DFT results

When PdSeTe (11-20) [P3m1] (t_film = 3.9 Å) is calculated with rev-vdW-DF2, the ionization potential is 4.62 eV. When MoO3-II is calculated with rVV10, the computed smallest direct gap is 2.695 eV. Measurements on MoO3 (orthorhombic alpha-MoO3, Pnma) find a smallest direct gap of 3.2 eV (nanostructure, diffuse reflectance spectroscopy). When BiO10P2Sb [P-1] is calculated with GGA-PBEsol, the computed band gap is 1.18 eV. When B2 RuSi is calculated with revPBE (remark: doubtful), the density of states within about 0.2 eV of the Fermi level is 0.125 states/eV per atom. When Ge2NiPd (100) [Pmn21] (t_film = 7.0 Å) is calculated with GGA-PBEsol, the mean distance to the nearest neighbour is 2.361 Å, the distance between the film's outermost nuclei is 5.127 Å and the shortest distance between two atoms is 2.283 Å. When C2MoW (10-10) [P-3m1] (t_film = 7.6 Å) is calculated with GGA-PBE, the surface energy is 2.33 J/m2. When an ultrathin sheet of HfS3SeZr [Cm] (thickness 1 layer) is calculated with PBE+D3(BJ), the electron affinity is 5.19 eV. When MnSi2 (101) [I4/mcm] (t_film = 5.4 Å) is calculated with MACE-MPA-0 (machine-learned potential), the surface energy is 1.25 J/m2. When ZrSi2-type HfSi2 (001) (t_film = 9.1 Å) is calculated with r²SCAN (remark: doubtful), the density of states within about 0.2 eV of the Fermi level is 0.269 states/eV per atom. We ran HSE06@PBE on stishovite (SiO2) [P42/mnm] and found that its computed smallest direct gap is 7.514 eV. Measurements on it find an optical gap of 8.75 eV (single crystal, 290 K, optical absorption threshold). We ran r2SCAN+rVV10 on a sheet of PbBi2Se4 [R-3m] (2 layers) and found that its ionization potential is 5.78 eV. When CoF4Mg [Cmmm] is calculated with GGA-PBEsol, the bulk modulus is 104 GPa. When Li substituting for Zn (4-fold site) in NaZn4As3 [R-3m] (25% Li) is calculated with GGA-PBE, the density of states within about 0.4 eV of the Fermi level is 0.293 states/eV per atom. We ran GGA-PBE on AlGaO3 (11-20) [R3c] (t_film = 9.7 Å) (remark: doubtful: it includes the strain energy of another functional's geometry) and found that its surface energy is 1.75 J/m2. When an ultrathin sheet of SSb2SeTe [Pm] (3L) is calculated with PBE+D3(BJ), the cleavage energy is 0.40 J/m2. We ran GGA-PBE on the (110) surface of CsCl-type CsI [Pm-3m] (9.9 Å film) and found that its mean distance to the nearest neighbour is 4.000 Å, its distance between the film's outermost nuclei is 6.571 Å and its shortest distance between two atoms is 3.970 Å.